DFT results

formula	symmetry	system	theory	theoretical bandgap energy [eV]	expt.
Cd2SnO4	Fd-3m	-	PBE+D3(BJ)	0.23	-
ordered Mg0.5Zn0.5S0.5Se0.5 (11-20)	P3m1, No. 156	6.0 Å thick film	PBE0@PBE	4.38	-
HfSSe	-	2D sheet	DFT-r2SCAN	1.07	-
Ga5P2As3	R3m	-	HSEsol	1.71	GaAs0.6P0.4 (alloy, F-43m): band gap 1.91 eV (300 K)
GeSc2Se2Te2	Imm2	(100) surface, 8.4 Å film	DFT (LDA)	0.40	-
zinc-blende Si0.5Sn0.5	-	-	rev-vdW-DF2	0.46	-
ordered Sn0.25Ge0.75 (11-20)	R3m, No. 160	hydrogen-terminated film, 6.4 Å thick	DFT-PBEsol	0.87	-
ordered PdSi0.5Ge0.5 (010)	Pmc2_1, No. 26	6.2 Å thick film	BLYP	0.00	-